DFT results

At the PBEsol level, Ta4CN [C2/m] shows an atomic volume of 13.4 Å3/atom.

According to HSE06, GaAuTi [No. 216] ((001) in-plane biaxial strain of -2.4%) has a calculated energy band gap of 0.91 eV.

According to GAM, Pt₂Te₂ClF₃ [No. 1] (remark: doubtful) has a reciprocal of the direction-averaged inverse hole effective mass of 1.911 mₑ.

According to PBEsol, GaCuMg₄ [No. 97] ((100) in-plane biaxial strain of -3%) has an electronic DOS in a window of about ±0.2 eV centered on the Fermi energy of 0.370 states/eV per atom and a mean in-plane stress σ_∥ (positive = tensile) of -1.967 GPa.

According to GFN1-xTB (tight binding), SnGe₆Si [No. 156] has an atomic volume of 24.9 Å3/atom.

According to SevenNet-l3i5 (machine-learned potential), D019 SnNi₃ ((101̄0) in-plane biaxial strain of -0.8%) has an atomic volume of 12.8 Å3/atom. Measurements on unstrained SnNi3 (P63/mmc) find a volume of 12.89 Å³/atom (diffraction).

At the PBEsol level, Bi₂Cd₂Mg [No. 164] shows a compression modulus of 43 GPa.

At the optB88-vdW level, AuIrTi₄ [No. 123] (lattice fixed to that of Ti₄IrCu) shows an electronic DOS in a window of about ±0.2 eV centered on the Fermi energy of 0.495 states/eV per atom.

According to PBEsol, orthorhombic perovskite NbKO₃ has an enthalpy of formation of -2.60 eV atom⁻¹. In experiments on it, the formation enthalpy is -1336 kJ/mol (orthorhombic perovskite, powder, 298 K, oxide melt solution calorimetry with thermochemical cycle).

According to r2SCAN+rVV10, Ni₂Ag₄Ti₂B [No. 139] has an electronic DOS in a window of about ±0.2 eV centered on the Fermi energy of 0.784 states/eV per atom, a spin polarization near the Fermi level of 49.35 % and a maximum local spin moment of 1.444 Bohr magnetons.

According to PBEsol, Ca₂GeO₄ [No. 40] has a compression modulus of 86 GPa.

According to r2SCAN+SOC, Re₂TaTi [No. 47] has an enthalpy of formation of -0.32 eV atom⁻¹.

According to EAM (force field), AuCo₂Fe₂Ti [No. 44] ((001) in-plane biaxial strain of +1%) has an energy relative to the unstrained structure of 2.011 meV per atom and a mean in-plane stress σ_∥ (positive = tensile) of 2.345 GPa.

According to DD-r2SCANH, monoclinic WZnO₄ (+2.4% [001] uniaxial strain, lateral dimensions fixed) has a calculated energy band gap of 5.04 eV.

At the PET-OMat-S (machine-learned potential) level, TaMoVCrC2 [P4mm] (+1% uniaxial strain along [110]) shows a wavenumber of the lowest-lying optical phonon at the Brillouin zone centre (negative if imaginary) of 136.4 1/cm.

According to SevenNet-l3i5+D3(BJ) (machine-learned potential), Nb₂TaSb₃ [No. 44] has a G_VRH of 26.22 GPa, a VRH Young's modulus of 73.56 GPa, a Hill-averaged Poisson ratio of 0.403, a speed of sound (longitudinal, polycrystalline) of 4.034 km s⁻¹, a transverse sound velocity v_t of the polycrystalline aggregate of 1.627 km s⁻¹ and a Debye temperature from elastic constants of 200.6 K.